Simulation summary

Ga₂Te₂BrI (space group Cm) was studied in optPBE-vdW, where its orientationally averaged effective hole mass (harmonic average) equals 0.407 m0, its Hill-averaged shear modulus G_H equals 6.84 GPa, its aggregate Young's modulus Y (VRH) equals 17.37 GPa and its Poisson's ratio ν_H in the Hill approximation equals 0.269.
Within SCAN, anatase-type ZrO2 (space group I41/amd) is found to have a calculated E_g (direct) of 4.683 eV. In the lab, ZrO2 (monoclinic, P21/c) shows a smallest direct gap of 5.3 eV (electron energy loss spectroscopy).
Within r²SCAN, Nb₄ZnC₂P (space group P6̄m2) is found to have a mean density of states in a window of roughly ±0.2 eV centred on E_F of 0.297 states/eV per atom.
Ge₃C (space group P4̄m2) was studied in GGA-PBEsol (remark: without LO-TO splitting), where its ω_max(Γ) equals 552 cm⁻¹.
In2Ga3P3Bi2 (space group R3m) was studied in r²SCAN, where its lowest zone-centre optic mode frequency (negative when imaginary) equals 20.07 cm⁻¹.
NaAlAsH (space group P6₃mc) was studied in MS-B86bl, where its calculated bandgap equals 2.40 eV.
Ac₂AlInTe₄ (space group Pm) was studied in r²SCAN, where its ε_s equals 31.0.
Within r²SCAN, AgCd2GaSe3S (space group Cm) is found to have an electron effective mass m* of 0.11 m0.